Compound	Space group	Case	experimental value	Functional	Remark	Result
Ag2AuGaF6	C2/m	(010) surface, 17.1 Å film	-	WC	-	electron affinity χ 4.95 eV
trigonal TaTi$_{2}$C$_{2}$Si	P$\bar{3}$m1, #164	-	-	HSEsol	-	DOS near E$_{F}$ (about ±0.4 eV) 0.212 states/eV per atom
orthorhombic Sc$_{5}$In$_{3}$N$_{8}$	Pmmm, #47	-	-	HSE	-	calculated widest gap in the density of states around E$_{F}$ 1.861 eV; calculated gap between the highest occupied and lowest unoccupied levels 1.861 eV
monoclinic CrAlSe$_{3}$	P2$_{1}$/m, #11	freestanding sheet, 1-layer slab	-	HSE	-	hole conductivity effective mass (directional harmonic mean) 0.429 m_e; maximum spin magnetic moment on a single atom 3.142 μ_B
tetragonal YRu$_{2}$GeSi (100)	I4mm, #107	t$_{film}$ = 8.3 Å	-	r2SCAN-L	doubtful: it includes the strain energy of another functional's geometry	surface energy σ 2.06 J m⁻²
monoclinic ScHf$_{2}$Zn$_{9}$ (100)	C2/m, #12	t$_{film}$ = 4.2 Å	-	GGA-PBEsol	-	DOS near E$_{F}$ (about ±0.2 eV) 0.954 states/eV per atom
orthorhombic BaZn$_{2}$ (110)	Imma, #74	t$_{film}$ = 6.3 Å	-	r²SCAN	-	electron work function 2.70 eV
K2NiF4-type Ca$_{2}$SiO$_{4}$	-	point defect K$_\text{Ca}$, 1 of 10 replaced	-	MACE-MPA-0 (machine-learned potential)	-	energy of substitution 3.55 eV
monoclinic ZrSnS$_{4}$	C2/c, #15	freestanding sheet, 2-layer-thick film	-	TM	-	electron affinity χ 5.66 eV
monoclinic Ag$_{2}$V$_{2}$TiS$_{6}$ (110)	C2/m, #12	t$_{film}$ = 9.5 Å	-	BLYP	-	DOS near E$_{F}$ (about ±0.2 eV) 0.330 states/eV per atom
rhombohedral Ba$_{2}$PrSbO$_{6}$	R$\bar{3}$, #148	-	-	HSE	-	maximum spin magnetic moment on a single atom 1.886 μ_B
monoclinic InRhF$_{6}$	C2/m, #12	freestanding sheet, 3-layer-thick film	-	r2SCAN+D3(BJ)	-	electron effective mass m* 1.83 m_e
rhombohedral KPrS$_{2}$	R$\bar{3}$m, #166	-	volume 27.77 Å³/atom (302 K, diffraction)	r²SCAN	doubtful: the cell isn't fully relaxed	volume 28.0 Å³/atom
KNa2P	-	(110) film, about 8 Å thick (on the ordered crystal's own axes), with Ag for the outermost Na	-	LDA	-	electron work function 3.27 eV
monoclinic BaSrCaPbSe$_{4}$	P2/m, #10	-	-	mBJ	doubtful	electron effective mass m* 0.53 m_e
CuMoO$_{4}$-III	-	point defect Co$_\text{Cu}$, 1 of 4 replaced	-	r²SCAN	not the ground state	net spin magnetisation per cell 6 μ_B; maximum spin magnetic moment on a single atom 2.617 μ_B